DFT results

RbPtAs (Cmcm)
functional: r2SCAN
formation energy per atom: -0.50 eV/atom

Zn2GaO2N (P63mc)
functional: r2SCAN+rVV10
magnetic moment per atom: 0.00 μ_B/atom

Al2Ge2O7 (C2/c)
functional: HSE06
calculated band-gap energy: 5.62 eV

Zr6Ru7Ga17 (Fm-3m)
functional: r2SCAN
average volume per atom: 15.8 Å3/atom

Ta2NbSe2S4 (Cm)
functional: vdW-DF3-opt2
formation energy per atom: -1.04 eV/atom

Ti2InC MAX phase (10-10) surface
functional: r2SCAN+rVV10
surface energy per unit area: 2.12 J/m^2

Ga16AsN15 (Im-3m)
functional: r2SCANh
formation energy per atom: -0.05 eV/atom

ordered Ni5Sn0.5Ge0.5O10B2 (P21/m)
functional: r2SCAN+U
formation energy per atom: -1.80 eV/atom

PbSnO4 (P2/c)
functional: r2SCAN
formation energy per atom: -1.39 eV/atom

Ag7Al (P4/mmm), (201) surface, slab: large
functional: r2SCAN
r²SCAN adsorption energy of H2O: -0.35 eV
r²SCAN adsorption energy of NH3: -0.68 eV
H2O adsorption energy minus NH3 adsorption energy with the r2SCAN meta-GGA functional: 0.33 eV

RhBe (Pm-3m)
functional: r2SCAN
ρ: 8.80 g/cm³
energy above the convex hull of competing phases: -59 meV per atom
crystal binding energy relative to isolated atoms: 5.25 eV/atom
density of states at the Fermi level: 0.62 per eV per atom
measured: density = 9.036 g/cm³ (X-ray density)

Zr2Ir6B (111) surface (Fm-3m)
functional: the study of adsorption in HSE06 (starting from r2SCAN's structures)
HSE06 ΔE_ads(H): -0.946 eV

ordered ScIn0.75Al0.25 (P4/mmm)
functional: r2SCAN
remark: the magnetic order is undecided
highest magnetic moment on any atom: 0.41 μB
volume magnetization μ0M: 0.00 T
abs(P(EF)): 0.00 %

NaIrGe (Pnma)
functional: r2SCAN
average volume per atom: 17.4 Å3/atom

In2S3 (R-3c)
functional: HSE06
calculated band-gap energy: 1.48 eV
measured: In2S3 (β, I41/amd): band gap = 2.0 eV

K4Nb3O10 (I4/mmm)
functional: r2SCAN
calculated band-gap energy: 0.00 eV

Ruddlesden-Popper Sr2TiO4
functional: HSE06
calculated band-gap energy: 3.54 eV
measured: band gap = 3.52 eV (powder, 295 K, diffuse reflectance)

TlCuHfSe3 (Cmcm)
functional: HSE06 with spin-orbit coupling where it matters, at 300 K
hole density-of-states effective mass (HSE06): 1.16 m_e

Cu6Hg3Sb4S12 (R3), neutral Cu vacancy
functional: r2SCAN
net moment change per monovacancy (ΔM_vac): 0.00 μB

Ag3P11 (Cm)
functional: r2SCAN
G-modulus: 36 GPa
E: 90 GPa

K3Ca2Cl7 (I4/mmm)
functional: HSE06
calculated band-gap energy: 6.15 eV

K2PdS2 (Immm)
functional: r2SCAN
average volume per atom: 24.1 Å3/atom

BaSrZrSnO6 (311) surface (F-43m)
functional: r2SCAN
surface energy per unit area: 1.58 J/m^2

Hf2Ta2C3S (R3m), no spin
functional: r2SCAN
calculated band-gap energy: 0.00 eV

Ba8Sr8ZrTi15O48 (Imm2)
functional: r2SCANh
formation energy per atom: -3.45 eV/atom

CuAs2O6 (C2/m)
functional: r2SCAN+U
formation energy per atom: -1.27 eV/atom

In7NbSe20 (P1)
functional: r2SCAN+rVV10
formation energy per atom: -0.42 eV/atom

RuZn8Si7Sb16 (105) surface (I-4)
functional: r2SCAN
remark: may be polar
surface energy per unit area: 0.64 J/m^2

Sc2Mg2Hf (I4/mmm)
functional: r2SCAN
G-modulus: 38 GPa
E: 93 GPa

YPt7Sb2 (I4/mmm)
functional: r2SCAN
magnetic moment per atom: 0.00 μ_B/atom

Fe5Pd (Cmmm)
functional: r2SCAN
G-modulus: 58 GPa
E: 156 GPa

PbZrO3 (Amm2)
functional: HSE06
Nv*K* (electrons, HSE06): 2.1
minimum eigenvalue of the electron effective mass tensor at the HSE06 level: 0.36 m_e
HSE06 conduction-band effective mass in the heavy-mass direction: 0.51 m_e
smallest HSE06-calculated vertical energy difference between the electron band and the next band near the CB edge: 1.5 eV
assured Fermi surface complexity factor for electrons from HSE06: 2.1
assured m*_DOS,e (HSE06): 0.67 m_e